Simulation summary

CuSnBi (F-43m), at 3 GPa by r2SCAN+SOC => mean atomic volume 23.5 Å³/atom
RbLaSe2 (R-3m, no. 166) by PBEsol => mean atomic volume 33.0 Å³/atom; vs measured: volume 33.60 Å³/atom (153 K, diffraction)
Cr2Co (Fd-3m, no. 227), -0.5% biaxial strain in the (111) plane by mBEEF => mean atomic volume 10.8 Å³/atom
Ba2IrO4 (I4/mmm, no. 139), +0.5% biaxial strain in the (110) plane by PET-MAD-S 1.6 (machine-learned potential) => mean atomic volume 15.4 Å³/atom
CaAgSeCl (R-3m) by r2SCAN+D3(BJ) => mean atomic volume 24.2 Å³/atom
Tl3SbS3 (R3m) by r²SCAN => mean atomic volume 29.0 Å³/atom
marcasite-type RuTe2 (Pnnm, no. 58) by PET-MAD-S 1.6 (machine-learned potential) => mean atomic volume 23.1 Å³/atom; vs measured: volume 22.66 Å³/atom (diffraction)
ScAl3N4 (P3m1, no. 156) by PBEsol => mean atomic volume 11.4 Å³/atom